With PBEsol, we obtain for NbTaTiC$_{3}$ (I4mm, #107) a density of states within about 0.2 eV of the Fermi energy of 0.325 states/eV per atom, a Hill-averaged shear modulus G$_{H}$ of 220.1 GPa, a Hill-averaged Young's modulus of 534.3 GPa, an elastic modulus C$_{11}$ of 599.3 GPa, an elastic modulus C$_{12}$ of 218.7 GPa and an elastic modulus C$_{13}$ of 120.2 GPa.
Calculations on InScN$_{2}$ (P4/mmm, #123) (1/1 superlattice) with r2SCAN (remark: doubtful) yield a direction-averaged hole mass m$_{h}$ (harmonic mean) of 0.534 m_e.
Calculations on δ-Al3Ni2 (P-3m1) with EAM (force field) yield a volume per atom of 15.7 Å^3/atom.
With PET-OMat-S (machine-learned potential), we obtain for MgSrGe (P$\bar{6}$m2, #187) a lowest optical-branch frequency at the BZ center (negative for an imaginary mode) of 51.32 cm^-1.
With PBE, we obtain for rock-salt TiN (Fm-3m) (-0.5% biaxial strain in the (110) plane) a density of states within about 0.2 eV of the Fermi energy of 0.427 states/eV per atom, a mean Fermi speed of 6.947 10⁵ m/s, an isotropically averaged Drude plasma energy of 7.655 eV, a ⟨ρλ⟩ (orientational average) of 6.086 10⁻¹⁶ Ω m², an E$_{strained}$ − E$_{unstrained}$ of 0.930 meV per atom and an average in-plane stress (tensile positive) of -2.903 GPa. Experimentally, unstrained TiN (Fm-3m) has a plasma energy of 7 eV.
With HSE06@PBE, we obtain for sphalerite (zinc sulfide) (ε_[111] = +0.75%, uniaxial) a theoretical minimum direct band gap of 3.380 eV. In experiments on unstrained ZnS (sphalerite, F-43m), the band gap is 3.6 eV (at Γ).
Calculations on indium nitride (F$\bar{4}$3m, #216) with PET-OMAD-S (machine-learned potential) yield a ν (Hill average) of 0.325, a v$_{L}$ (polycrystal) of 5.385 km/s, a transverse wave speed c$_{T}$ in a polycrystalline solid of 2.741 km/s and a Debye temperature from elastic constants of 366.4 K. Experiment gives InN (P63mc) a Debye temperature of 660 K (298 K).
With PBE, we obtain for rock-salt lithium bromide (Fm$\bar{3}$m, #225) a volume per atom of 20.9 Å^3/atom. As measured, it has a volume of 20.81 Å³/atom (diffraction).
With AM05, we obtain for delafossite RhCuO$_{2}$ a conduction-band effective mass of 0.53 m_e.
With PBE, we obtain for NbZr3N4 (P4/mmm) a volume per atom of 11.9 Å^3/atom.
Calculations on iridium diselenide (P4$_{2}$/mnm, #136) with MS2 (remark: doubtful: it includes the strain energy of another functional's geometry) yield a formation enthalpy of 0.01 eV per atom.
With PBEsol, we obtain for rock-salt barium selenide (+1% equibiaxial strain in (001), other strain components zero) an average nearest-neighbor distance of 3.279 Å, a min. Se–1NN distance of 3.279 Å and a longest Se bond length in the first coordination shell of 3.312 Å.
Calculations on AlGaP$_{2}$ (P$\bar{4}$m2, #115) with PET-OMat-S (machine-learned potential) yield a volume per atom of 20.9 Å^3/atom.
With TPSS, we obtain for ZnBa$_{2}$N$_{2}$ (I4/mmm, #139) a conduction-band effective mass of 0.80 m_e.
Calculations on zinc-blende gallium antimonide (pressure: 4 GPa) with RPBE+D3 yield a direction-averaged hole mass m$_{h}$ (harmonic mean) of 0.089 m_e. When GaSb (F-43m) at ambient pressure is measured, the hole mass is 0.28 mₑ (of the heavy holes).
Calculations on W (Im-3m) (-3% biaxial strain in the (001) plane, other dimensions held) with LDA yield a product of resistivity and electron mean free path in the ab plane of 6.565 10⁻¹⁶ Ω m² and a c-axis resistivity–mean free path product of 6.881 10⁻¹⁶ Ω m².
With LAK, we obtain for lithium metaphosphate (R$\bar{3}$c, #167) a theoretical minimum direct band gap of 5.093 eV.
Calculations on In3P2As (I-4m2) with PBEsol yield a lowest optical-branch frequency at the BZ center (negative for an imaginary mode) of 54.13 cm^-1, an isotropic average of the lattice thermal conductivity tensor at 300 K of 32.12 W m⁻¹ K⁻¹, a lattice thermal conductivity perpendicular to the c axis at 300 K of 35.49 W m⁻¹ K⁻¹ and an isotopically pure lattice thermal conductivity κ$_{pure}$ at 300 K, averaged over x, y and z of 32.24 W m⁻¹ K⁻¹.
With PBE0, we obtain for 2H-silicon carbide ((11$\bar{2}$0) biaxial strain, ε = +1.6%) a theoretical minimum direct band gap of 5.782 eV. When unstrained SiC (3C, F-43m) is measured, the smallest direct gap is 6.0 eV (298 K).
With PET-OMAD-S+D3(BJ) (machine-learned potential), we obtain for Al$_{2}$InP$_{3}$ (Imm2, #44) a volume per atom of 21.4 Å^3/atom.
With r2SCAN, we obtain for B3 zinc oxide (+2.4% strain along [110], no Poisson relaxation) a conduction-band effective mass of 0.18 m_e. Measurements on unstrained ZnO (wurtzite, P63mc) find an electron mass of 0.27 m_e.
With PBE, we obtain for Cd$_{2}$SrAs$_{2}$ (C2/m, #12) a volume per atom of 26.4 Å^3/atom.
Calculations on alpha-aluminum fluoride (R$\bar{3}$c, #167) (pressure: 10 GPa) with PBEsol yield a cell length a of 4.540 Å, a length of lattice vector c of 12.53 Å, a density ρ of 3.740 g cm⁻³, an average nearest-neighbor distance of 1.797 Å, a min. Al–1NN distance of 1.797 Å and a longest Al bond length in the first coordination shell of 1.797 Å. As measured, AlF3 (D0_14, R-3c) at ambient pressure has a = 4.92, c = 12.48 Å. As measured, AlF3 (R-3c) at ambient pressure has a density of 3.197 g/cm³ (293 K).
Calculations on B3 beryllium selenide with r2SCAN yield a volume per atom of 17.2 Å^3/atom.